DFT results

Within PW91, tetragonal Bi1 Cr4 Li1 O8 (I-4m2) is found to have a magnetic moment per atom of 0.00 μB/atom. Within PBEsol, CoPd (P3m1) is found to have a magnetic moment per atom of 1.09 μB/atom. In the lab, CoPd (alloy, Fm-3m) shows a saturation moment per atom of 1.165 μB (magnetic induction). Within WC, orthorhombic Ag2 Co1 Cu1 (Pmm2) (at 6 GPa) is found to have a magnetic moment per atom of 0.39 μB/atom. Within vdW-DF-cx, monoclinic Mn2 Se1 Te1 (P2/m) is found to have a magnetic moment per atom of 0.00 μB/atom. trigonal S3 Se1 Ti1 V1 (P3m1) (on the lattice of TiMoS3Se) was studied in PBE+D3(BJ), where its magnetic moment per atom equals 0.13 μB/atom. Within PBEsol, monoclinic Ge1 Mn2 Ni4 Zn1 (C2/m) (+2.4% uniaxial strain along [001]) is found to have a magnetic moment per atom of 1.01 μB/atom. Within PBE+U, V2ReOsO8 (P21/m) is found to have a magnetic moment per atom of 0.25 μB/atom. CuFe2Co2Ni7 (P-4m2) (+2.25% shear strain between [110] and [001]) was studied in PBEsol, where its magnetic moment per atom equals 1.03 μB/atom. MnTe (Cmcm) was studied in rVV10, where its magnetic moment per atom equals 0.00 μB/atom. L21 MnPd2Sb (+1.6% uniaxial strain along [001], other dimensions held) was studied in LDA (VWN), where its magnetic moment per atom equals 1.06 μB/atom. Experiment gives unstrained MnPd2Sb (L2_1 Heusler, Fm-3m) a saturation moment per atom of 1.1 μB. Within optB88-vdW, cubic Al1 Mn3 Pt4 (Im-3m) (on the lattice of Ni4Mn3Al) is found to have a magnetic moment per atom of 1.40 μB/atom. Within HSE06, tetragonal Ca2 O6 Ti1 V1 (P4/mmm) (at 3 GPa) (remark: doubtful) is found to have a magnetic moment per atom of 0.10 μB/atom. Within PBE+U, monoclinic K1 Mn1 O6 Si2 (C2/c) is found to have a magnetic moment per atom of 0.40 μB/atom. Within revPBE, Hf2WTiO8 (Pm) (-0.8% biaxial strain in the (001) plane) is found to have a magnetic moment per atom of 0.07 μB/atom. Within optB88-vdW, CaAgCoAs2 (I-4m2) (-1.5% biaxial strain in the (001) plane) is found to have a magnetic moment per atom of 0.00 μB/atom. orthorhombic C2 Co3 V3 W6 (Imm2) was studied in PBE, where its magnetic moment per atom equals 0.00 μB/atom. Within PBE, tetragonal Fe1 S1 (I-4m2) is found to have a magnetic moment per atom of 0.00 μB/atom. NdC3O6H3 (R3m) was studied in r2SCAN, where its magnetic moment per atom equals 0.23 μB/atom. Within PBEsol, trigonal Eu1 Ge1 N2 (P3m1) (+2.4% uniaxial strain along [1-100], other dimensions held) is found to have a magnetic moment per atom of 1.67 μB/atom. Within PBE, hexagonal Mn2 Ti1 (P63/mmc) (-2.4% biaxial strain in the (0001) plane) is found to have a magnetic moment per atom of 0.17 μB/atom. monoclinic Co5 Pd3 (Pm) (+1% biaxial strain in the (100) plane, other dimensions held) was studied in PBEsol, where its magnetic moment per atom equals 1.21 μB/atom. Within AM05, orthorhombic Co1 O4 Sr1 Y1 (Cmcm) (Amm2 order with 78% unlike pairs) is found to have a magnetic moment per atom of 0.13 μB/atom. Within PBE, monoclinic Co2 Cu2 Hf3 Sn4 (C2/m) is found to have a magnetic moment per atom of 0.06 μB/atom. Within PBEsol, tetragonal Cu3 Ir3 V2 (P-4m2) is found to have a magnetic moment per atom of 0.18 μB/atom. Within r2SCAN, L12 Fe3Pt (Pm-3m) (at 6 GPa) is found to have a magnetic moment per atom of 2.30 μB/atom. Experimentally, Fe0.75Pt0.25 (Pm-3m) at ambient pressure has a saturation moment per atom of 2.15 μB. Within PBE, cubic Mn1 Si1 (P213) (on the lattice of MnGe) is found to have a magnetic moment per atom of 0.98 μB/atom. Measurements on unstrained Mn1 Si1 (P213) find a saturation moment per atom of 0.2 μB (magnetization measurement). hexagonal Fe6 Ge6 Nb1 (P6/mmm) (+3% shear strain between [1-100] and [0001]) was studied in PBE, where its magnetic moment per atom equals 0.91 μB/atom. cubic B6 Co21 Re2 (Fm-3m) was studied in PBE, where its magnetic moment per atom equals 0.64 μB/atom. Within RPBE, rhombohedral Cr2 O3 (R-3c) (+1.2% shear strain between [11-20] and [1-100]) is found to have a magnetic moment per atom of 0.00 μB/atom. Within PBEsol, rhombohedral Cr2 S3 (R-3) (on the lattice of Cr2Se3) is found to have a magnetic moment per atom of 1.20 μB/atom. tetragonal Co3 Cu2 Ni3 (P4mm) was studied in PBEsol, where its magnetic moment per atom equals 0.81 μB/atom. Within r2SCAN, tetragonal Bi1 Mn1 Rb1 (P4/nmm) is found to have a magnetic moment per atom of 0.00 μB/atom.